Calculated properties

According to SevenNet-0 (machine-learned potential), cerium disulfide (space group Fm3̄m) has a volume of 23.6 Å³ per atom. In the lab, CeS2 (Pnma) shows a volume of 22.42 Å³/atom (diffraction).
At the PET-MAD-S 1.6 (machine-learned potential) level, CdAlMo₈Ge₂C₄ (space group Imm2) shows a volume of 13.7 Å³ per atom.
According to r2SCAN+D3(BJ), C54 TiSi2 (space group Fddd) has a volume of 13.7 Å³ per atom. As measured, it has a volume of 14.14 Å³/atom (diffraction).
According to PET-OMat-S+D3(BJ) (machine-learned potential), InGa2Te2Se (space group Cm) has a volume of 30.0 Å³ per atom.
At the PET-OMAD-S (machine-learned potential) level, platinum ditelluride (space group Pnma) shows a volume of 24.6 Å³ per atom. In the lab, PtTe2 (P-3m1) shows a volume of 24.43 Å³/atom (diffraction).
At the DFT-PBEsol level, Au₃Pd₅ (space group Cmmm) shows a volume of 15.4 Å³ per atom.
At the DFT-PBEsol level, SnAg₂CaS₄ (space group I4̄2m) shows a volume of 24.7 Å³ per atom.
According to DFT-r2SCAN, YLaSb (space group P4/nmm) has a volume of 31.4 Å³ per atom.
At the DFT-r2SCAN level, Al₆Ni₃Co₂Ru (space group P2/m) shows a volume of 11.9 Å³ per atom.
According to DFT-r2SCAN, Pt4Ag (space group C2/m) has a volume of 15.6 Å³ per atom.
According to PET-MAD-S 1.6 (machine-learned potential), Ti2Ga3 (space group P4/m) has a volume of 15.5 Å³ per atom. In the lab, it shows a volume of 15.84 Å³/atom (diffraction).
At the DFT-PBEsol level, Cs2InCrI2Cl4 (space group I4/mmm) shows a volume of 33.3 Å³ per atom.
At the DFT-PBEsol level, Sn₂KRb₃I₁₂ (space group P1) shows a volume of 41.1 Å³ per atom.
At the DFT-PBEsol level, PdRb₂Br₄Cl₂ (space group I4/mmm) shows a volume of 29.2 Å³ per atom.
According to DFT-HSE06, Zn₄HgSeTe₄ (space group R3m) has a volume of 29.0 Å³ per atom.
At the DFT-PBEsol level, PdTiP (space group Pnma) shows a volume of 14.0 Å³ per atom.
According to DFT-PBEsol, Ga₄In₆As₃P₅Sb₂ (space group Cm) has a volume of 25.7 Å³ per atom.
At the AM05 level, SrAu2SnS4 (space group I222) shows a volume of 25.1 Å³ per atom.
At the DFT-PBEsol level, VO (space group P4/nmm) shows a volume of 8.7 Å³ per atom. In experiments on VO (Fm-3m), the volume is 8.74 Å³/atom (diffraction).
According to DFT-r2SCAN, Cu₃Pt₆WMo₂ (space group Cmmm) has a volume of 14.3 Å³ per atom.
According to MACE-MPA-0 (machine-learned potential), Fe₃MnGd₄Si₄ (space group I4̄2m) has a volume of 18.1 Å³ per atom.
According to DFT-PBEsol, Ga₂Ni₃Mn (space group P3̄m1) has a volume of 11.7 Å³ per atom.
At the HSE06+D3 level, MoSSe (space group Pnnm) shows a volume of 18.9 Å³ per atom.
According to r2SCAN+rVV10, Ni₂Co₆PtIr (space group Pm) has a volume of 11.7 Å³ per atom.
According to DFT-r2SCAN, Nb₂Y₂C₃ (space group C2/m) has a volume of 15.7 Å³ per atom.
At the PET-OMat-S (machine-learned potential) level, Fe2PtNi4 (space group Cm) shows a volume of 11.9 Å³ per atom.
At the MACE-MPA-0 (machine-learned potential) level, ZnAu₂Mn (space group Fm3̄m) shows a volume of 16.4 Å³ per atom.
At the DFT-r2SCAN level, Ag₃BaSb₂ (space group C2/m) shows a volume of 26.1 Å³ per atom.
At the DFT-r2SCAN level, silver indium telluride (space group Pna2₁) shows a volume of 34.1 Å³ per atom. Experiment gives AgInTe2 (I-42d) a volume of 33.02 Å³/atom (diffraction).
According to r2SCAN+rVV10, Cd₅S₄Se (space group I4̄) has a volume of 25.7 Å³ per atom.
At the SevenNet-l3i5 (machine-learned potential) level, Sr₂P (space group Fd3̄m) shows a volume of 41.4 Å³ per atom.
According to DFT-r2SCAN, Ir₅Nb (space group P2/m) has a volume of 14.7 Å³ per atom.